Simulation summary

We ran mBEEF on ordered Sn0.5Si0.1Ge0.4 (space group Cm) and found that its calculated E_gap is 0.00 eV.
When a (10-10)-oriented ZnSc6Te2 surface (space group P-62m) (13.3 Å film) is calculated with HSE, the calculated E_gap is 0.00 eV.
When a (110)-oriented Ni2CoV3 surface (space group P4/mmm) (8.9 Å film) is calculated with HSE, the calculated E_gap is 0.00 eV.
We ran HSE on CsRb2Na15As6 (space group P31m) and found that its calculated E_gap is 0.39 eV.
When ordered Mg0.75Zn0.125Hg0.125Se0.75Te0.25 (space group Cm) is calculated with SCAN+rVV10, the calculated E_gap is 1.68 eV.
We ran HSE on a (10-10)-oriented Al3CuIr2Hf3 surface (space group P-62m) (6.2 Å film) and found that its calculated E_gap is 0.00 eV.
We ran PBEsol+SOC on Al2TbGe2 (space group P-3m1) and found that its calculated E_gap is 0.00 eV.
We ran HSEsol on a (111)-oriented ReRb2Cl6 surface (space group Fm-3m) (5.7 Å film) (remark: not the ground state) and found that its calculated E_gap is 2.99 eV.
When Po (polonium) (space group Pm-3m) is calculated with r2SCAN+D3(BJ), the calculated E_gap is 0.00 eV. In experiments on it, the band gap is 0 eV (metallic, no gap).
When a (10-11)-oriented Ag6Au7 surface (space group R-3m) (4.6 Å film) is calculated with r²SCAN, the calculated E_gap is 0.00 eV.
We ran HSE on a (010) film of SrLa5Ag6 (about 8 Å thick ({110} on the underlying cubic axes), with Cu for the outermost Ag) and found that its calculated E_gap is 0.00 eV.
We ran r²SCAN on a (100)-oriented Ag3Au2Mg2 surface (space group C2/m) (4.4 Å film) and found that its calculated E_gap is 0.00 eV.
When the (11-20) surface of Ba2TlPCl2 (space group P-6m2) (8.9 Å film) is calculated with GGA-PBEsol, the calculated E_gap is 0.50 eV.
When a (001)-oriented TiV2O5 surface (space group Cmcm) (9.7 Å film) is calculated with r2SCAN+D3(BJ)-ATM, the calculated E_gap is 0.16 eV.
We ran r²SCAN on a (11-20)-oriented Bi2AcLi3 surface (space group P-3m1) (7.1 Å film) and found that its calculated E_gap is 0.69 eV.
When an ultrathin sheet of HfTeSe4 (space group C2/m) (3 layers) is calculated with HSE06+D3, the calculated E_gap is 1.24 eV.
We ran HSE on gamma-copper(I) iodide (space group F-43m) and found that its calculated E_gap is 2.20 eV. When it is measured, the band gap is 2.95 eV.
When a (10-10)-oriented MoVP2 surface (space group P-3m1) (10.9 Å film) is calculated with AM05, the calculated E_gap is 0.00 eV.
We ran r²SCAN on Al3Ga2Mg2 (space group C2/m) and found that its calculated E_gap is 0.00 eV.
When a (001)-oriented BiZr surface (space group P4/nmm) (18.8 Å film) is calculated with HSE, the calculated E_gap is 0.00 eV.
When BiAuCs2 (space group Cmcm) is calculated with TASK, the calculated E_gap is 1.85 eV.
When Co5FeB2 (space group P21) is calculated with r²SCAN, the calculated E_gap is 0.00 eV.
We ran r²SCAN on the (110) surface of Ta2WCu (space group P4/mmm) (6.9 Å film) and found that its calculated E_gap is 0.00 eV.
We ran HSE on the (110) surface of La2H5 (space group I41/amd) (5.8 Å film) and found that its calculated E_gap is 0.00 eV.
When a (101)-oriented CuPt5Mg4 surface (space group P4/mmm) (11.6 Å film) is calculated with r2SCAN+SOC, the calculated E_gap is 0.00 eV.
When Pt2MoS5Te (space group Cm) is calculated with r2SCAN+rVV10, the calculated E_gap is 0.31 eV.
We ran r²SCAN on an ultrathin sheet of Sn5GeS6 and found that its calculated E_gap is 1.88 eV.
When CaRh2Si2 (space group I4/mmm) is calculated with rVV10, the calculated E_gap is 0.00 eV.
When a (0001)-oriented Al2Nb2Ti3 surface (space group R-3m) (20.0 Å film) is calculated with r²SCAN, the calculated E_gap is 0.00 eV.
We ran N12-SX on a sheet of HfZr2S6 (space group R-3) (2 layers) and found that its calculated E_gap is 2.08 eV.
We ran AK13 on In3GaTe2Se2 (space group Pm) and found that its calculated E_gap is 1.15 eV.
When MgCdHf2Ti2O10 (space group Cm) is calculated with HSE, the calculated E_gap is 4.78 eV.